At the r2SCAN level, Zr2VZn (P4/mmm) shows an atomic volume of 19 Å3/atom.
At the r2SCAN level, Y5HfRh6 (Immm) shows an atomic volume of 19 Å3/atom.
According to r2SCAN, tetragonal Nb4Ta3Zn (P4/mmm, No. 123) has an atomic volume of 17 Å3/atom.
According to r2SCAN, monoclinic AgC4Mg3O12 (C2, No. 5) has an atomic volume of 10 Å3/atom.
Measurements on C12H6N2S3 (P-1) find a volume of 12.46 Å³/atom (150 K, diffraction). At the r²SCAN+rVV10 level, triclinic C12H6N2S3 (P-1, No. 2) shows an atomic volume of 12 Å3/atom.
According to r2SCAN, triclinic Ba14CaN6Na17 (P-1, No. 2) has an atomic volume of 41 Å3/atom.
According to r2SCAN, hexagonal NbZr5 (P-62m, No. 189) has an atomic volume of 23 Å3/atom.
According to r2SCAN, orthorhombic DyGa4Ni (Cmcm, No. 63) has an atomic volume of 17 Å3/atom.